Relaxed structures from a DFT study of Cd on Ti's site in BaTiO3 (P4mm)

They can include metastable forms and reference structures, such as a clean host or a free molecule. Learned potentials proposed many of the starting structures, and made any amorphous part.

A periodic cell (Ba12CdO36Ti11, charge -2), relaxed in r2SCAN with forces of up to 0.15 eV/Å left:
60
Lattice="-3.972 -7.944 -4.1134 3.972 -7.944 4.1134 -7.944 3.972 4.1134" pbc="T T T"
Ti -5.984 -5.954 -2.154
O -1.982 -11.955 -1.983
O -1.989 -8.143 -1.992
O -5.992 -7.949 -2
O -7.98 -5.94 -1.986
O -4.168 -5.947 -1.971
Ba -3.984 -7.955 -0.025
Ba -7.968 -3.962 -0.023
Ba -3.962 -3.971 -0.028
O -2.016 -13.894 0.097
O -1.963 -9.957 0.109
O -5.948 -9.918 0.058
O -9.937 -6.005 0.078
O -5.99 -5.934 0.115
O -5.918 -1.997 0.073
O -1.979 -1.958 0.135
O -1.997 -5.971 0.226
Ti -5.935 -1.993 1.943
Ti -5.961 -9.928 2.03
Ti -1.993 -9.935 1.965
Ti -9.937 -5.989 1.951
Ti -5.967 -5.957 1.965
Ti -1.997 -5.966 2.036
Cd -9.932 -1.986 2.028
Ti -1.987 -1.984 2.007
O -2.023 -11.889 2.118
O 2.003 -11.717 2.137
O -3.944 -9.911 2.05
O -0.002 -9.883 2.088
O -1.996 -7.952 2.143
O -5.942 -7.921 2.061
O 1.997 -7.903 2.134
O -7.926 -6.002 2.108
O -3.978 -5.975 2.139
O -0.003 -5.964 2.123
O -5.914 -3.984 2.094
O -1.998 -3.981 2.135
O -7.753 -1.992 2.117
O -3.94 -2.003 2.113
O -0.003 -2.036 2.098
O -5.917 0.007 2.086
O -5.953 -9.931 3.907
Ba -7.934 -11.902 4.097
Ba -7.93 -7.959 4.091
Ba -3.996 -7.957 4.097
Ba 0.007 -7.945 4.093
Ba -7.951 -3.968 4.077
Ba -3.964 -3.954 4.099
Ba -0.017 -3.964 4.097
Ba -7.955 -0.002 4.083
Ba -3.965 -0.016 4.092
O -1.992 -5.981 4.216
O -5.964 -5.913 4.198
O -5.954 -1.985 4.222
Ti -1.993 -5.963 6.087
Ti -5.968 -5.925 6.066
Ti -5.962 -1.984 6.075
O -3.95 -5.911 6.22
O -1.97 -3.989 6.169
O -3.988 -1.984 6.177

A periodic cell (Ba12CdO36Ti11), relaxed in r2SCAN with forces of up to 0.11 eV/Å left:
60
Lattice="-3.972 -7.944 -4.1134 3.972 -7.944 4.1134 -7.944 3.972 4.1134" pbc="T T T"
Ti -6.169 -5.936 -2.068
O -1.988 -11.932 -1.995
O -3.945 -9.963 -2.012
O -2.032 -8.063 -1.985
O -3.324 -7.3 -2.029
O -7.959 -5.886 -2.006
O -5.948 -7.882 -1.935
Ba -3.998 -11.881 -0.005
Ba -0.057 -7.895 -0.048
Ba -7.988 -3.916 0.002
Ba -0.056 -3.938 -0.033
O -1.966 -9.97 0.147
O -5.945 -9.916 0.064
O -5.909 -5.914 0.057
Ba -3.94 -3.887 0.056
O -5.907 -1.974 0.076
O -1.897 -13.893 0.215
Ba -4.02 -8.021 0.211
O -2.018 -5.935 0.23
O -1.981 -1.907 0.171
Ti -9.981 -6.077 1.913
Ti -5.938 -1.956 1.938
Ti -6.03 -9.964 2.045
Ti -1.992 -9.904 1.995
Ti -5.959 -5.916 1.96
Ti -1.994 -5.903 2.035
Ti -1.972 -1.904 2.037
Cd -9.885 -1.765 2.019
O -3.911 -9.996 2.107
O -0.002 -9.81 2.09
O -2.004 -7.952 2.146
O -6.004 -7.867 2.068
O 1.967 -7.868 2.077
O -8.007 -5.881 2.058
O -4.008 -5.94 2.144
O 0.012 -5.938 2.136
O -1.977 -3.97 2.141
O -5.926 -3.949 2.082
O -7.753 -1.952 2.096
O -3.924 -1.956 2.119
O -5.906 0.047 2.08
O -1.805 -11.986 2.161
O 1.904 -11.634 2.153
O -5.984 -9.89 3.907
Ba -7.965 -7.908 4.04
Ba -4.005 -7.937 4.061
Ba -0.003 -7.917 4.09
Ba -3.974 -3.925 4.059
Ba -3.968 -0.006 4.107
O -1.992 -5.96 4.205
O -6.013 -5.88 4.153
O -5.975 -1.945 4.207
O -5.991 1.942 4.17
Ti -6.059 -5.866 6.002
Ti -5.997 -1.983 6.028
Ti -2.102 -5.97 6.058
O -3.972 -5.942 6.142
O -4 -1.967 6.148
O -2.001 -3.983 6.171
Ba -4.032 -4.008 8.04

A periodic cell (Ba12CdO36Ti11), relaxed in r2SCAN with forces of up to 0.22 eV/Å left:
60
Lattice="-3.972 -7.944 -4.1134 3.972 -7.944 4.1134 -7.944 3.972 4.1134" pbc="T T T"
Ba -3.941 -7.9 -4.05
Ti -5.985 -5.971 -2.163
O -1.969 -8.112 -1.992
O -5.964 -7.952 -2.038
O -7.969 -5.927 -1.984
O -4.136 -5.866 -1.989
Ba -0.098 -11.965 -0.081
Ba -3.943 -7.943 -0.028
Ba -0.023 -7.941 -0.016
Ba -7.961 -3.958 -0.017
Ba -4.009 -3.972 0.046
Ba 0.021 -3.967 0.025
O -1.987 -2.055 0.033
O -2.024 -13.909 0.086
O -1.95 -9.957 0.104
O -9.909 -5.977 0.1
O -5.984 -5.941 0.071
O -5.932 -2.029 0.132
O -1.995 -5.887 0.201
Ti -5.967 -6.011 1.867
O -5.949 -11.906 2.049
Ti -1.978 -9.965 1.952
O -3.954 -9.906 2.033
O -5.952 -7.94 2.017
Ti -9.931 -5.952 1.963
Ti -1.982 -5.961 2.02
Ti -5.955 -1.999 1.998
Cd -9.932 -1.928 2.042
O -2.024 -11.879 2.111
Ti -5.954 -9.943 2.092
O -1.965 -7.933 2.093
O 1.978 -7.914 2.103
O -7.9 -6.008 2.13
O -4.001 -5.976 2.139
O -0.003 -5.966 2.119
O -1.992 -3.972 2.147
O 1.961 -4.016 2.081
O -3.936 -2.003 2.109
O 0.006 -2.022 2.083
O -7.787 -1.924 2.143
O -5.923 0.017 2.117
O 0 -9.879 2.183
O -5.941 -4.034 2.187
Ti -1.994 -2.012 2.189
Ti 1.955 -9.724 2.332
O -5.954 -9.933 3.915
Ba -3.856 -8.002 4.028
Ba -3.974 -4.003 4.134
Ba -0.013 -3.984 4.127
O -1.981 -1.983 4.074
Ba -3.972 -0.01 4.077
Ba -0.043 -7.913 4.176
O -2.009 -5.969 4.238
O -5.953 -1.994 4.222
O -5.935 -6.316 4.481
O -5.947 -7.476 5.489
Ti -2.014 -5.96 6.116
Ti -5.967 -1.935 6.074
O -3.996 -1.996 6.163
O -3.951 -5.891 6.328

A periodic cell (Ba26CdO78Ti25, charge -2), relaxed in r2SCAN with forces of up to 0.11 eV/Å left:
130
Lattice="11.9159 3.972 0 0 11.9159 -4.1134 3.972 0 12.3402" pbc="T T T"
O 6.002 13.899 -4.04
Ti 1.985 9.904 -2.187
Ti 5.954 9.937 -2.165
Ti 9.927 9.934 -2.157
Ti 9.933 13.909 -2.17
O 1.993 7.906 -2.013
O 5.971 7.932 -2.011
O 4.006 9.888 -2.028
O 7.958 9.908 -2.011
O 11.916 9.917 -2.009
O 1.995 11.719 -2.001
O 6.007 11.887 -2.023
O 9.931 11.9 -2.011
O 7.994 13.886 -2.001
O 11.906 13.861 -2.026
O 1.993 1.985 -0.22
Ba 3.959 3.957 -0.027
Ba 7.942 3.973 -0.041
Ba 11.934 7.933 -0.027
Ba 3.977 7.951 -0.038
Ba 7.935 7.953 -0.037
Ba 3.982 11.929 -0.036
Ba 7.946 11.926 -0.027
Ba 11.918 11.922 -0.038
O 1.988 5.994 0.077
O 5.952 5.962 0.094
O 9.893 5.965 0.066
O 1.994 9.916 0.12
O 5.958 9.94 0.101
O 9.932 9.937 0.099
O 9.95 13.915 0.106
Ti 5.991 1.988 1.94
Ti 1.99 5.992 1.934
Ti 5.956 5.96 1.946
Ti 9.899 5.96 1.93
Ti 9.934 9.93 1.945
Cd 1.988 1.992 2.03
Ti 1.988 9.938 1.955
Ti 5.959 9.931 1.955
Ti 9.932 13.901 1.955
O 4.179 1.982 2.121
O 5.997 3.997 2.088
O 9.896 3.958 2.087
O 1.988 4.179 2.128
O 3.993 6.012 2.095
O 7.904 5.983 2.113
O 11.712 5.972 2.12
O 1.99 7.999 2.132
O 5.965 7.969 2.094
O 9.888 7.982 2.092
O 3.983 9.951 2.101
O 7.941 9.96 2.099
O 11.892 9.984 2.094
O 5.961 11.917 2.101
O 9.925 11.938 2.101
O 11.921 13.923 2.102
Ba 3.98 3.967 4.078
Ba 7.937 3.968 4.088
Ba 11.921 3.977 4.071
Ba 11.917 7.949 4.074
Ba 3.975 7.956 4.083
Ba 7.937 7.951 4.079
Ba 3.99 11.925 4.092
Ba 7.938 11.929 4.08
Ba 11.918 11.93 4.084
O 5.947 5.96 4.22
O 9.901 5.964 4.239
O 5.962 9.916 4.212
O 9.937 9.933 4.224
O 13.902 9.963 4.243
O 9.958 13.906 4.214
O 13.912 13.912 4.235
O 1.98 1.994 4.339
O 5.992 1.99 4.256
Ti 5.958 1.985 6.128
Ti 5.957 5.961 6.07
Ti 9.929 5.956 6.074
Ti 13.903 5.96 6.14
Ti 5.957 9.932 6.069
Ti 9.93 9.932 6.07
Ti 13.903 9.929 6.073
Ti 9.926 13.903 6.067
Ti 13.9 13.906 6.076
O 3.977 1.996 6.238
O 7.97 2 6.22
O 5.959 3.99 6.211
O 9.934 3.982 6.218
O 13.904 3.978 6.249
O 3.974 5.962 6.217
O 7.94 5.963 6.221
O 11.898 5.967 6.24
O 5.96 7.939 6.202
O 9.931 7.953 6.22
O 13.901 7.965 6.246
O 3.982 9.935 6.22
O 7.955 9.933 6.216
O 11.917 9.935 6.219
O 5.966 11.887 6.16
O 9.938 11.915 6.218
O 13.911 11.925 6.233
O 11.936 13.905 6.211
Ba 3.988 3.969 8.207
Ba 7.935 3.965 8.195
Ba 11.914 3.973 8.203
Ba 3.974 7.937 8.191
Ba 7.946 7.936 8.187
Ba 11.912 7.947 8.205
Ba 7.935 11.933 8.198
Ba 11.927 11.914 8.193
O 5.971 1.988 8.261
O 5.958 5.971 8.318
O 9.922 5.957 8.338
O 13.882 5.963 8.336
O 5.965 9.897 8.289
O 9.937 9.93 8.325
O 13.905 9.93 8.338
O 13.913 13.906 8.321
Ti 5.957 1.986 10.247
Ti 5.958 5.957 10.175
Ti 9.927 5.963 10.184
Ti 13.901 5.963 10.195
O 3.947 1.985 10.274
O 7.985 1.984 10.275
O 5.965 3.993 10.276
O 9.933 3.97 10.333
O 13.911 3.976 10.34
O 7.952 5.947 10.331
O 11.909 5.952 10.322
O 13.907 7.94 10.339
Ba 3.992 0.018 12.312

A periodic cell (Ba26CdO78Ti25), relaxed in r2SCAN with forces of up to 0.12 eV/Å left:
130
Lattice="11.9159 3.972 0 0 11.9159 -4.1134 3.972 0 12.3402" pbc="T T T"
O 6.001 13.89 -4.005
Ti 9.932 13.905 -2.151
Ti 1.98 9.896 -2.143
Ti 5.931 9.932 -2.141
Ti 9.908 9.937 -2.141
O 5.966 7.924 -1.997
O 4 9.864 -1.997
O 7.967 9.915 -2.009
O 11.922 9.896 -2.012
O 1.991 11.707 -1.984
O 5.971 11.893 -2
O 9.93 11.879 -2.014
O 11.906 13.835 -1.999
O 7.99 13.884 -1.986
O 1.989 7.826 -1.894
O 1.981 1.972 -0.22
Ba 4.066 3.916 -0.087
Ba 11.82 7.886 -0.098
Ba 7.941 3.969 -0.019
Ba 3.982 7.922 0.003
Ba 7.924 7.94 -0.02
Ba 3.983 11.939 -0.029
Ba 7.936 11.918 -0.01
Ba 11.905 11.894 -0.007
O 5.934 5.959 0.127
O 9.88 5.953 0.083
O 1.991 9.906 0.134
O 5.946 9.922 0.107
O 9.948 9.932 0.106
O 9.963 13.89 0.111
O 1.985 5.596 0.391
O 1.983 4.443 1.386
Ti 9.897 5.951 1.945
Cd 1.978 2.006 2.011
Ti 5.976 1.987 1.979
Ti 5.949 5.948 1.984
Ti 5.953 9.922 1.962
Ti 9.921 9.918 1.966
Ti 1.984 10.014 1.959
Ti 9.934 13.881 1.959
O 4.135 2.055 2.129
O 6.006 3.999 2.115
O 9.925 3.961 2.1
O 7.917 5.985 2.126
O 11.74 6.043 2.124
O 1.991 7.983 2.128
O 5.963 7.97 2.114
O 9.887 7.992 2.104
O 3.968 9.945 2.117
O 7.944 9.961 2.103
O 5.948 11.908 2.102
O 9.931 11.931 2.111
O 7.972 13.905 2.105
O 11.936 13.91 2.115
O 3.982 6.013 2.218
O 11.909 9.992 2.214
Ti 1.976 6.171 2.342
Ba 7.947 3.956 4.101
Ba 11.911 3.986 4.068
Ba 7.938 7.949 4.089
Ba 11.838 7.945 4.144
Ba 3.992 11.927 4.1
Ba 7.926 11.923 4.092
Ba 4.05 3.96 4.152
O 5.97 5.965 4.235
O 9.899 5.957 4.249
Ba 4.02 7.993 4.159
O 5.965 9.918 4.237
O 13.897 9.868 4.191
Ba 11.866 11.961 4.16
O 9.956 13.896 4.227
O 13.908 13.91 4.24
O 5.986 1.981 4.256
O 1.971 2.089 4.304
O 9.91 9.939 4.254
Ti 9.922 5.936 6.083
Ti 5.98 5.955 6.075
Ti 13.897 5.989 6.124
Ti 5.957 9.935 6.092
Ti 9.901 9.933 6.095
Ti 9.924 13.899 6.077
Ti 13.894 13.924 6.083
O 3.957 1.992 6.229
Ti 5.966 1.963 6.153
O 5.95 3.987 6.212
O 9.94 3.972 6.222
O 13.896 3.986 6.21
O 3.954 5.958 6.217
O 7.94 5.956 6.24
O 11.9 5.966 6.238
O 5.961 7.94 6.217
O 9.933 7.95 6.228
O 3.977 9.936 6.242
O 11.931 9.933 6.226
Ti 13.9 9.932 6.24
O 5.959 11.887 6.178
O 9.936 11.914 6.24
O 13.906 11.898 6.212
O 11.937 13.894 6.227
O 13.894 7.971 6.269
O 7.95 9.936 6.25
O 5.966 1.975 8.238
Ba 3.986 3.933 8.21
Ba 7.949 3.933 8.192
Ba 11.898 3.972 8.207
Ba 7.956 7.943 8.204
Ba 11.888 7.939 8.227
Ba 3.971 7.957 8.211
Ba 3.989 11.922 8.21
Ba 7.926 11.925 8.221
Ba 11.9 11.928 8.223
O 5.954 5.975 8.279
O 9.913 5.954 8.345
O 13.867 5.95 8.323
O 5.963 9.86 8.337
O 9.932 9.928 8.348
O 13.904 9.936 8.289
O 13.912 13.895 8.339
Ti 5.958 5.912 10.08
Ti 13.884 5.947 10.175
Ti 9.927 5.961 10.185
O 3.929 1.974 10.265
Ti 5.954 1.972 10.265
O 7.981 1.974 10.279
O 5.959 3.983 10.251
O 9.953 3.962 10.324
O 13.898 3.97 10.342
O 7.929 5.928 10.344
O 11.898 5.944 10.327
O 13.875 7.943 10.301

A periodic cell (Ba12CdO36Ti11), relaxed in HSE06 with forces of up to 0.16 eV/Å left:
60
Lattice="-3.972 -7.944 -4.1134 3.972 -7.944 4.1134 -7.944 3.972 4.1134" pbc="T T T"
Ba -3.933 -7.909 -4.066
Ti -5.976 -5.979 -2.183
O -1.967 -8.136 -1.978
O -5.964 -7.947 -2.045
O -7.967 -5.926 -1.986
O -4.145 -5.87 -1.986
Ba -3.958 -7.963 -0.033
Ba -0.027 -7.947 -0.019
Ba -7.965 -3.971 -0.046
O -1.987 -2.057 0.021
O -2.022 -13.905 0.107
O -1.939 -9.958 0.136
O -9.899 -5.981 0.128
O -5.985 -5.938 0.088
Ba -4.029 -3.959 0.055
O -1.998 -5.879 0.196
O -5.946 -2.025 0.165
Ti -1.981 -9.974 1.938
Ti -9.936 -5.953 1.947
Ti -5.974 -6.016 1.853
O -5.939 -11.896 2.042
O -3.944 -9.904 2.032
O -5.943 -7.941 2.001
Ti -1.987 -5.968 1.98
Cd -9.936 -1.971 2.024
Ti -5.981 -1.999 1.984
O -2.018 -11.862 2.121
Ti -5.956 -9.95 2.093
O -1.978 -7.916 2.092
O 1.982 -7.916 2.112
O -7.889 -6.014 2.141
O -4 -5.969 2.134
O -0.007 -5.961 2.119
O -1.994 -3.968 2.147
O 1.973 -4.027 2.096
O -3.931 -2 2.112
O 0.01 -2.026 2.082
O -5.92 0.019 2.125
O 0.001 -9.864 2.203
O -5.943 -4.033 2.19
Ti -2.008 -2.024 2.196
O -7.788 -1.929 2.159
Ti 1.939 -9.712 2.341
O -5.946 -9.936 3.892
Ba -8.019 -7.991 4.027
Ba -3.868 -7.989 4.011
Ba -3.967 -3.996 4.126
Ba -0.015 -3.984 4.116
O -1.979 -1.984 4.054
Ba -7.907 0.022 4.143
Ba -3.971 -0.01 4.066
Ba -0.064 -7.904 4.172
O -5.956 -1.993 4.248
O -2.014 -5.963 4.261
O -5.93 -6.348 4.523
O -5.937 -7.455 5.498
Ti -2.02 -5.964 6.093
Ti -5.967 -1.924 6.055
O -3.99 -1.994 6.163
O -3.93 -5.877 6.341

A periodic cell (Ba12CdO36Ti11, charge -2), relaxed in HSE06 with forces of up to 0.20 eV/Å left:
60
Lattice="-3.972 -7.944 -4.1134 3.972 -7.944 4.1134 -7.944 3.972 4.1134" pbc="T T T"
Ti -5.977 -5.958 -2.175
O -1.98 -11.957 -1.976
O -1.983 -8.151 -1.983
O -5.99 -7.952 -1.995
O -7.98 -5.94 -1.981
O -4.175 -5.946 -1.967
Ba -3.996 -7.964 -0.036
Ba -7.97 -3.963 -0.049
Ba -3.966 -3.965 -0.041
O -2.016 -13.895 0.119
O -1.96 -9.957 0.136
O -5.946 -9.919 0.086
O -9.937 -6.005 0.107
O -5.987 -5.933 0.138
O -5.917 -1.996 0.098
O -1.994 -5.968 0.232
O -1.978 -1.959 0.166
Ti -1.998 -9.937 1.943
Ti -9.944 -5.98 1.935
Ti -5.971 -5.956 1.94
Ti -5.946 -1.993 1.924
Ti -5.97 -9.931 2.031
Ti -1.999 -5.965 2.006
Cd -9.935 -1.987 2.029
Ti -1.996 -1.985 1.993
O -5.942 -11.935 2.063
O -2.02 -11.884 2.123
O 2.003 -11.708 2.142
O -7.958 -9.927 2.071
O -3.937 -9.91 2.06
O 0.001 -9.881 2.096
O -5.94 -7.916 2.068
O -1.995 -7.948 2.141
O 1.998 -7.902 2.142
O -7.916 -6.003 2.116
O -3.972 -5.976 2.138
O -0.002 -5.965 2.126
O -5.913 -3.985 2.098
O -1.997 -3.984 2.136
O -7.744 -1.992 2.124
O -3.937 -2.003 2.123
O -0.002 -2.037 2.107
O -5.918 0.01 2.092
O -5.952 -9.929 3.913
Ba -7.933 -7.96 4.068
Ba -3.994 -7.956 4.072
Ba 0.005 -7.944 4.079
Ba -7.948 -3.971 4.065
Ba -3.958 -3.952 4.085
Ba -0.024 -3.962 4.084
Ba -7.955 0.004 4.071
Ba -3.963 -0.02 4.077
O -1.99 -5.981 4.236
O -5.961 -5.912 4.223
O -5.955 -1.986 4.251
Ti -5.974 -5.935 6.047
Ti -1.992 -5.967 6.059
Ti -5.97 -1.984 6.057
O -3.94 -5.912 6.226
Ba -3.967 -3.962 8.188

A periodic cell (Ba12CdO36Ti11, charge -1, net moment 1 μB), relaxed in HSE06 with forces of up to 0.22 eV/Å left:
60
Lattice="-3.972 -7.944 -4.1134 3.972 -7.944 4.1134 -7.944 3.972 4.1134" pbc="T T T"
Ti -5.979 -5.962 -2.167
O -1.971 -11.954 -1.962
O -2.006 -8.156 -1.98
O -4.175 -5.954 -1.976
Ba -7.963 -3.971 -0.055
Ba -3.954 -3.968 -0.066
Ba -3.978 -7.967 -0.049
Ba -0.019 -7.959 0.011
O -2.018 -13.894 0.127
O -1.963 -9.956 0.145
O -5.951 -9.918 0.086
O -9.934 -6.008 0.106
O -6.006 -5.944 0.136
O -5.901 -1.951 0.072
O -1.996 -5.945 0.231
O -1.981 -1.968 0.169
Ti -5.984 -6.064 1.936
Ti -9.931 -5.975 1.933
Ti -5.87 -1.88 1.885
Ti -5.975 -9.964 2.035
Ti -2.012 -9.937 1.95
Ti -1.971 -5.937 2.004
Cd -9.912 -1.997 2.031
Ti -1.964 -1.986 1.994
O -2.029 -11.888 2.128
O 2.051 -11.73 2.137
O -7.944 -9.928 2.081
O -3.937 -9.908 2.061
O 0.011 -9.893 2.099
O -5.944 -7.914 2.059
O -2.025 -7.918 2.13
O 1.998 -7.901 2.137
O -7.912 -5.99 2.121
O -0.017 -5.953 2.125
O -4.042 -5.89 2.128
O -2.002 -3.98 2.143
O -5.96 -3.919 2.106
O -7.685 -2.233 2.115
O -3.969 -2.017 2.112
O -0.012 -2.048 2.1
O -5.988 -0.012 2.083
O -2.027 -0.022 2.115
O -4.033 1.975 2.12
O -5.935 -9.917 3.912
Ba -3.998 -7.931 4.049
Ba 0.027 -7.923 4.047
Ba -7.947 -7.964 4.098
Ba -0.016 -3.957 4.084
Ba -3.969 -3.94 4.102
Ba -7.954 0.012 4.089
Ba -3.966 -0.02 4.074
O -2.009 -5.974 4.236
O -5.963 -5.922 4.222
O -5.947 -1.955 4.272
Ti -5.974 -5.941 6.045
Ti -2.002 -5.925 6.052
Ti -5.955 -1.972 6.06
O -3.938 -5.898 6.229
O -1.973 -3.987 6.173
Ba -3.973 -3.963 8.203

A periodic cell (Ba12CdO36Ti11), relaxed in DD-RSH-CAM with forces of up to 0.15 eV/Å left:
60
Lattice="-3.972 -7.944 -4.1134 3.972 -7.944 4.1134 -7.944 3.972 4.1134" pbc="T T T"
Ba -3.932 -7.91 -4.066
Ti -5.976 -5.98 -2.184
O -1.963 -8.151 -1.98
O -7.971 -5.926 -1.99
O -4.153 -5.88 -1.995
Ba -7.959 -3.969 -0.053
Ba -3.957 -7.968 -0.038
Ba -4.035 -3.96 0.047
O -1.987 -2.047 0.023
O -2.022 -13.901 0.112
O -1.933 -9.958 0.145
O -9.896 -5.985 0.133
O -5.987 -5.94 0.076
O -1.997 -5.885 0.206
O -5.944 -2.016 0.172
Ti -5.976 -6.013 1.831
Ti -1.986 -9.973 1.936
Ti -9.937 -5.96 1.942
O -5.937 -11.89 2.043
O -3.94 -9.903 2.03
O -5.94 -7.937 1.992
Ti -1.988 -5.968 1.981
Cd -9.934 -1.987 2.024
Ti -5.979 -1.996 1.982
O -2.014 -11.857 2.115
Ti -5.961 -9.947 2.097
O -1.982 -7.91 2.095
O 1.984 -7.909 2.118
O -7.88 -6.018 2.135
O -4.003 -5.969 2.128
O -0.008 -5.956 2.114
O -1.998 -3.967 2.139
O 1.975 -4.027 2.097
O -3.927 -2.003 2.11
O 0.013 -2.032 2.08
O -5.924 0.019 2.117
O -1.995 -0.004 2.068
O 0 -9.851 2.211
O -5.937 -4.038 2.176
Ti -2.01 -2.024 2.198
O -7.776 -1.941 2.159
Ti 1.93 -9.701 2.349
O -5.945 -9.93 3.883
Ba -8.012 -7.99 4.027
Ba -3.882 -7.988 4.01
O -1.978 -1.985 4.048
Ba -7.967 -3.975 4.086
Ba -3.967 -3.992 4.124
Ba -0.019 -3.986 4.113
Ba -7.904 0.021 4.136
Ba -3.977 -0.015 4.063
Ba -0.065 -7.894 4.172
O -2.021 -5.964 4.274
O -5.957 -1.994 4.256
O -5.931 -6.371 4.566
O -5.936 -7.454 5.543
Ti -2.023 -5.958 6.095
Ti -5.967 -1.924 6.054
O -3.987 -1.991 6.162
O -3.925 -5.869 6.347

A periodic cell (Ba12CdO36Ti11, charge -2), relaxed in DD-RSH-CAM with forces of up to 0.12 eV/Å left:
60
Lattice="-3.972 -7.944 -4.1134 3.972 -7.944 4.1134 -7.944 3.972 4.1134" pbc="T T T"
Ti -5.981 -5.958 -2.173
O -1.98 -11.961 -1.977
O -1.982 -8.163 -1.986
O -5.993 -7.952 -1.995
O -7.984 -5.94 -1.984
O -4.187 -5.948 -1.971
Ba -3.995 -7.963 -0.037
Ba -7.97 -3.961 -0.049
Ba -3.968 -3.968 -0.046
O -2.021 -13.898 0.13
O -1.961 -9.956 0.148
O -5.946 -9.92 0.088
O -9.937 -6.009 0.115
O -5.988 -5.935 0.15
O -5.911 -1.995 0.105
O -1.99 -5.965 0.237
O -1.978 -1.961 0.179
Ti -2 -9.938 1.944
Ti -9.946 -5.985 1.932
Ti -5.972 -5.956 1.942
Ti -5.943 -1.994 1.921
Ti -5.971 -9.931 2.027
Ti -2.001 -5.967 2.002
Cd -9.936 -1.988 2.022
Ti -1.996 -1.985 1.992
O -2.022 -11.883 2.122
O 2.002 -11.696 2.138
O -7.957 -9.928 2.07
O -3.933 -9.91 2.061
O 0.003 -9.879 2.096
O -5.941 -7.915 2.067
O -1.993 -7.948 2.14
O 1.998 -7.9 2.141
O -7.914 -6.004 2.116
O -3.971 -5.974 2.138
O -0.001 -5.963 2.126
O -5.911 -3.986 2.098
O -1.994 -3.985 2.136
O -7.733 -1.991 2.123
O -3.933 -2.003 2.125
O 0 -2.039 2.107
O -5.916 0.012 2.089
O -5.952 -9.93 3.895
Ba -7.935 -7.962 4.068
Ba -3.996 -7.959 4.068
Ba 0.005 -7.947 4.075
Ba -7.952 -3.973 4.059
Ba -3.959 -3.953 4.083
Ba -0.021 -3.957 4.085
Ba -7.956 0.009 4.064
Ba -3.961 -0.016 4.078
O -1.988 -5.978 4.239
O -5.962 -5.909 4.23
O -5.954 -1.985 4.266
Ti -5.977 -5.93 6.042
Ti -1.994 -5.966 6.054
Ti -5.97 -1.983 6.063
O -3.938 -5.911 6.222
O -1.971 -3.991 6.173
Ba -3.966 -3.962 8.187

A periodic cell (Ba12CdO36Ti11, charge -1, net moment 1 μB), relaxed in DD-RSH-CAM with forces of up to 0.18 eV/Å left:
60
Lattice="-3.972 -7.944 -4.1134 3.972 -7.944 4.1134 -7.944 3.972 4.1134" pbc="T T T"
Ti -5.981 -5.965 -2.167
O -1.969 -11.954 -1.963
O -2 -8.168 -1.98
O -8.006 -5.957 -1.992
O -4.186 -5.957 -1.978
Ba -3.979 -7.974 -0.057
Ba -7.966 -3.962 -0.059
Ba -3.948 -3.971 -0.087
Ba -0.03 -7.952 0.011
O -2.026 -13.897 0.136
O -5.953 -9.926 0.09
O -9.932 -6.006 0.117
O -6.004 -5.952 0.146
O -5.898 -1.952 0.076
O -1.961 -9.954 0.158
O -1.998 -5.941 0.236
O -1.986 -1.972 0.183
Ti -5.98 -6.097 1.935
Ti -9.934 -5.981 1.932
Ti -5.893 -1.854 1.883
Ti -5.979 -9.972 2.032
Ti -2.017 -9.938 1.956
Ti -1.975 -5.939 2
Cd -9.909 -1.996 2.021
Ti -1.973 -1.986 1.992
O -2.026 -11.886 2.133
O 2.037 -11.712 2.131
O -7.946 -9.934 2.078
O -3.935 -9.913 2.061
O 0.012 -9.886 2.093
O -5.944 -7.925 2.059
O -2.02 -7.917 2.127
O 1.992 -7.897 2.13
O -7.902 -5.975 2.121
O -4.046 -5.895 2.132
O -0.02 -5.95 2.123
O -2.004 -3.982 2.142
O -5.917 -3.935 2.105
O -7.673 -2.196 2.116
O -3.976 -2.031 2.117
O -0.014 -2.049 2.098
O -5.968 0.003 2.081
O -2.035 -0.024 2.118
O -5.939 -9.925 3.894
Ba 0.03 -7.925 4.047
Ba -7.954 -7.977 4.101
Ba -3.996 -7.942 4.054
Ba -0.004 -3.951 4.082
Ba -3.957 -3.942 4.12
Ba -7.956 0.021 4.078
Ba -3.964 -0.021 4.073
O -2.003 -5.966 4.238
O -5.966 -5.917 4.223
O -5.949 -1.959 4.286
Ti -5.976 -5.935 6.035
Ti -2 -5.924 6.047
Ti -5.955 -1.968 6.066
O -3.935 -5.896 6.224
O -1.972 -3.989 6.172
Ba -3.981 -3.962 8.206

A periodic cell (Ba12CdO36Ti11, charge -1, net moment 1 μB), relaxed in DD-RSH-CAM with forces of up to 0.22 eV/Å left:
60
Lattice="-3.972 -7.944 -4.1134 3.972 -7.944 4.1134 -7.944 3.972 4.1134" pbc="T T T"
Ti -5.952 -5.946 -2.164
O -3.971 -9.979 -1.999
O -1.978 -8.155 -2.002
O -5.995 -7.946 -1.986
O -4.175 -5.964 -1.965
O -7.985 -5.924 -1.99
Ba -4.004 -7.952 -0.046
Ba -7.981 -3.978 -0.025
Ba -3.969 -3.993 0.013
O -2.014 -13.898 0.141
O -1.98 -9.973 0.137
O -5.954 -9.924 0.084
O -9.944 -6.009 0.117
O -5.924 -2.002 0.096
O -1.97 -5.98 0.235
O -5.991 -5.936 0.156
O -1.952 -1.949 0.198
Ti -2.13 -9.952 1.935
Ti -9.952 -5.977 1.941
Ti -5.945 -2.016 1.908
Ti -6.037 -9.969 2.027
Ti -5.977 -5.994 1.952
Ti -1.977 -5.947 1.999
Cd -9.935 -1.954 2.021
Ti -1.986 -1.959 1.999
O -1.99 -11.875 2.13
O 1.813 -11.629 2.126
O -3.951 -9.924 2.05
O 0.037 -9.879 2.104
O -1.917 -8.027 2.137
O -5.952 -7.913 2.065
O 1.974 -7.926 2.143
O -7.916 -6.001 2.122
O -3.947 -6.002 2.122
O -0.002 -5.972 2.131
O -5.919 -3.968 2.091
O -1.987 -4.013 2.13
O 1.983 -4.034 2.123
O -3.935 -2.004 2.109
O -7.743 -1.949 2.117
O -5.908 0.028 2.088
O -5.947 -9.924 3.886
Ba -3.977 -7.965 4.044
Ba -7.952 -3.967 4.024
Ba -3.941 -3.94 4.042
Ba -7.928 -11.894 4.109
Ba -7.939 -7.96 4.055
Ba 0.023 -7.946 4.119
Ba -0.028 -3.966 4.066
Ba -7.951 0.013 4.08
Ba -3.969 -0.021 4.08
O -1.977 -5.991 4.24
O -5.914 -5.888 4.205
O -5.965 -1.995 4.271
Ti -1.928 -5.992 6.048
Ti -5.807 -5.874 6.014
Ti -5.988 -1.967 6.062
O -3.955 -5.943 6.214
O -1.997 -3.993 6.17
O -3.993 -2.003 6.183
